1. BaPt₂In [R-3m, #166]: PET-OMat-S (machine-learned potential) volume 26 Å³ per atom
2. KIrS₂ [R-3m, #166]: TPSS density of states within about 0.2 eV of the Fermi level 0.210 states/eV per atom, mean Fermi velocity 2.094 10⁵ m/s
3. Cd₆S₅Te [Cm, #8]: GGA-PBEsol formation energy -0.6 eV per atom
4. tungsten diphosphide [C2/m, #12], [100] axis strained uniaxially by -3%: SG4 volume 14 Å³ per atom [expt.: unstrained WP2 (C2/m): volume 14.60 Å³/atom (diffraction)]
5. Y₂LaNi [P4mm, #99]: r²SCAN volume 28 Å³ per atom
6. Lu2CCl2 [R-3m], at 3 GPa: optB88-vdW volume 19 Å³ per atom
7. K2Ag2ThS4 [C2/m]: HSE lattice constant a 15.15 Å, lattice constant b 4.183 Å, lattice constant c 7.749 Å, density 4.736 g/cm³, mean distance to the nearest neighbour 2.751 Å, β of the conventional cell 110.9 °
8. Pb3MgSnTe5 [R3m]: rev-vdW-DF2 formation energy -0.5 eV per atom
9. CuPt2Zn [I-4m2]: PET-OMat-S (machine-learned potential) elastic constant C44 47.44 GPa, Poisson's ratio (Hill average) 0.401, longitudinal speed of sound in a polycrystal 3.848 km/s, transverse speed of sound in a polycrystal 1.564 km/s, elastic Debye temperature 216.6 K
10. B2 LiPd, (111) biaxial strain, ε = +3%: PET-MAD-S 1.6 (machine-learned potential) volume 14 Å³ per atom [expt.: unstrained LiPd (Pm-3m): volume 13.31 Å³/atom (diffraction)]
11. CaZrPd₂ [P4/mmm, #123]: PET-OMat-S (machine-learned potential) elastic constant C44 21.74 GPa, Poisson's ratio (Hill average) 0.331, longitudinal speed of sound in a polycrystal 3.996 km/s, transverse speed of sound in a polycrystal 2.007 km/s, elastic Debye temperature 242.9 K
12. aluminum phosphate [Cmmm, #65]: GGA-PBEsol theoretical smallest direct gap 3.087 eV